compound  symmetry  functional  result  observed
NaCrSi2O6  C2/c  r2SCAN+D3  effective isotropic shear modulus μ 81.2 GPa; orientation-averaged Young's modulus 203 GPa; orientation-averaged Poisson's ratio 0.250; C11 239 GPa; C12 95.0 GPa; C13 61.8 GPa  -
sillenite Bi₁₂SiO₂₀  -  r2SCAN+rVV10  effective isotropic shear modulus μ 36.0 GPa; orientation-averaged Young's modulus 92.2 GPa; orientation-averaged Poisson's ratio 0.281; C11 142 GPa; C12 33.9 GPa; C13 33.9 GPa  shear modulus 33 GPa, Young's modulus 84 GPa, Poisson's ratio 0.28, C11 128 GPa (cubic, single crystal), C12 29.7 GPa (cubic, single crystal, 298 K)
mcconnellite (CuCrO₂)  -  MS2  effective isotropic shear modulus μ 60.7 GPa; orientation-averaged Young's modulus 163 GPa; orientation-averaged Poisson's ratio 0.342; C11 231 GPa; C12 81.5 GPa; C13 142 GPa  C11 242 GPa (experimental value quoted from Aktas et al.)
diamond-cubic Ge  Fd-3m  SCAN  effective isotropic shear modulus μ 54.1 GPa; orientation-averaged Young's modulus 130 GPa; orientation-averaged Poisson's ratio 0.201; C11 125 GPa; C12 46.1 GPa; C13 46.1 GPa  shear modulus 54.5 GPa (isotropic aggregate from single-crystal elastic constants), Young's modulus 129 GPa, Poisson's ratio 0.28, C11 129.2 GPa (single crystal, 273 K, high purity), C12 48.3 GPa (single crystal, 298 K)
alpha-Sr₃(PO₄)₂  R3̄m, No. 166  revTPSS  effective isotropic shear modulus μ 48.4 GPa; orientation-averaged Young's modulus 123 GPa; orientation-averaged Poisson's ratio 0.273; C11 152 GPa; C12 59.9 GPa; C13 50.8 GPa  -
NaClO3  P213  rev-vdW-DF2  effective isotropic shear modulus μ 15.6 GPa; orientation-averaged Young's modulus 39.8 GPa; orientation-averaged Poisson's ratio 0.273; C11 56.7 GPa; C12 15.5 GPa; C13 15.5 GPa  shear modulus 13.8 GPa (cubic, 298 K, Hill average of single-crystal constants, ultrasonic pulse), Poisson's ratio 0.277 (cubic, 298 K, Hill average of single-crystal constants, resonance), C11 49 GPa (single crystal, diffuse X-ray scattering), C12 13.89 GPa (298 K, ultrasonic pulse superposition)
Ti₂GeC MAX phase  -  vdW-DF-cx  effective isotropic shear modulus μ 114 GPa; orientation-averaged Young's modulus 279 GPa; orientation-averaged Poisson's ratio 0.222; C11 303 GPa; C12 82.7 GPa; C13 107 GPa  -
cubic In₂O₃  -  optB86b-vdW  effective isotropic shear modulus μ 57.8 GPa; orientation-averaged Young's modulus 154 GPa; orientation-averaged Poisson's ratio 0.333; C11 230 GPa; C12 115 GPa; C13 115 GPa  In2O3 (phase not stated): Young's modulus 160.03 GPa (film, 298 K, crystallised by plasma bombardment at -800 V bias, on glass, 30 nm indentation depth, nanoindentation)
trippkeite CuAs₂O₄  -  revPBE+D3  effective isotropic shear modulus μ 9.57 GPa; orientation-averaged Young's modulus 26.3 GPa; orientation-averaged Poisson's ratio 0.376; C11 35.0 GPa; C12 32.5 GPa; C13 18.7 GPa  -
V  Im3̄m, No. 229  r2SCAN  effective isotropic shear modulus μ 27.8 GPa; orientation-averaged Young's modulus 79.6 GPa; orientation-averaged Poisson's ratio 0.431; C11 274 GPa; C33 274 GPa; C44 15.5 GPa  shear modulus 48.3 GPa, Young's modulus 124 GPa, Poisson's ratio 0.365 (isotropic), C11 229 GPa (bcc), C44 42.6 GPa (single crystal)
zinc-blende GaAs  F-43m  PBE  effective isotropic shear modulus μ 40.7 GPa; orientation-averaged Young's modulus 99.9 GPa; orientation-averaged Poisson's ratio 0.227; C11 99.5 GPa; C12 41.8 GPa; C13 41.8 GPa  shear modulus 46.6 GPa, Young's modulus 117 GPa, Poisson's ratio 0.24, C11 118.1 GPa (zincblende, single crystal, pure), C12 56.6 GPa (zincblende)
rock-salt NaF  Fm3̄m, No. 225  r2SCAN+D4  effective isotropic shear modulus μ 36.0 GPa; orientation-averaged Young's modulus 88.6 GPa; orientation-averaged Poisson's ratio 0.233; C11 121 GPa; C12 22.2 GPa; C13 22.2 GPa  shear modulus 30.7 GPa, Young's modulus 76 GPa, Poisson's ratio 0.24, C11 97 GPa (cubic, single crystal, 298 K), C12 25 GPa (rock-salt)
β-NaBH₄  P4₂/nmc, No. 137  BEEF-vdW  effective isotropic shear modulus μ 9.79 GPa; orientation-averaged Young's modulus 25.1 GPa; orientation-averaged Poisson's ratio 0.281  -
diaspore (AlO(OH))  Pnma  PBE0  effective isotropic shear modulus μ 120 GPa; orientation-averaged Young's modulus 287 GPa; orientation-averaged Poisson's ratio 0.192; C11 337 GPa; C12 97.4 GPa; C13 70.7 GPa  shear modulus 117.2 GPa (by Brillouin spectroscopy, on a single crystal)
CuMnO2  C2/m  PBE+U  effective isotropic shear modulus μ 40.3 GPa; orientation-averaged Young's modulus 107 GPa; orientation-averaged Poisson's ratio 0.327; C11 104 GPa; C12 44.8 GPa; C13 71.1 GPa  -
Nb₂CAs MAX phase  P6₃/mmc, No. 194  HSEsol  effective isotropic shear modulus μ 150 GPa; orientation-averaged Young's modulus 373 GPa; orientation-averaged Poisson's ratio 0.242; C11 396 GPa; C12 126 GPa; C13 179 GPa  -
Al1 Fe1  Pm3̄m, No. 221  r2SCAN+D4  effective isotropic shear modulus μ 65.1 GPa; orientation-averaged Young's modulus 163 GPa; orientation-averaged Poisson's ratio 0.253; C11 117 GPa; C12 94.1 GPa; C13 88.5 GPa  Young's modulus 260 GPa
α-Sn  Fd3̄m, No. 227  r2SCAN+D4  effective isotropic shear modulus μ 26.0 GPa; orientation-averaged Young's modulus 65.3 GPa; orientation-averaged Poisson's ratio 0.254; C11 68.2 GPa; C12 32.2 GPa; C13 32.2 GPa  C11 69.1 GPa (α (diamond cubic)), C12 29 GPa (diamond); Sn (I41/amd): shear modulus 19 GPa (single crystal), Young's modulus 55 GPa (polycrystal, rolled), Poisson's ratio 0.34 (polycrystal, rolled)
Eu  Im3̄m, No. 229  RPBE  effective isotropic shear modulus μ 7.95 GPa; orientation-averaged Young's modulus 19.6 GPa; orientation-averaged Poisson's ratio 0.231; C11 26.3 GPa; C12 1.5 GPa; C13 8.9 GPa  Eu (bcc, Im-3m): shear modulus 7.9 GPa (300 K), Young's modulus 18.2 GPa (298 K), Poisson's ratio 0.152
face-centered cubic Au  -  LDA  effective isotropic shear modulus μ 24.9 GPa; orientation-averaged Young's modulus 71.6 GPa; orientation-averaged Poisson's ratio 0.439; C11 214 GPa; C12 186 GPa; C13 186 GPa  shear modulus 27.6 GPa (fcc, 293 K), Young's modulus 82.7 GPa (wrought), Poisson's ratio 0.422 (cast), C11 186 GPa (single crystal, 298 K, adiabatic), C12 163.1 GPa (fcc, 300 K)
rhombohedral B4C  R-3m  PBE0  effective isotropic shear modulus μ 191 GPa; orientation-averaged Young's modulus 452 GPa; orientation-averaged Poisson's ratio 0.186; C11 532 GPa; C12 119 GPa; C13 75.8 GPa  shear modulus 190 GPa (300 K), Young's modulus 450 GPa, Poisson's ratio 0.173 (rhombohedral boron carbide, ceramic, 300 K, resonant ultrasound spectroscopy)
cubic Sc₂O₃  -  rev-vdW-DF2  effective isotropic shear modulus μ 82.0 GPa; orientation-averaged Young's modulus 213 GPa; orientation-averaged Poisson's ratio 0.297; C11 274 GPa; C12 125 GPa; C13 125 GPa  shear modulus 90 GPa (cubic, 293 K), Young's modulus 200 GPa (cubic), Poisson's ratio 0.288 (polycrystal, 99.8% dense, ultrasonic pulse-echo)
ilmenite FeTiO₃  R3̄, No. 148  r2SCAN+rVV10  effective isotropic shear modulus μ 74.5 GPa; orientation-averaged Young's modulus 200 GPa; orientation-averaged Poisson's ratio 0.339; C11 347 GPa; C12 167 GPa; C13 148 GPa  -
Mg2 Si1  Fm3̄m, No. 225  SCAN  effective isotropic shear modulus μ 52.3 GPa; orientation-averaged Young's modulus 121 GPa; orientation-averaged Poisson's ratio 0.161; C11 131 GPa; C12 24.1 GPa; C13 24.1 GPa  shear modulus 47.6 GPa (Voigt average from measured stiffnesses), Young's modulus 117 GPa, Poisson's ratio 0.18, C11 121 GPa, C12 22 GPa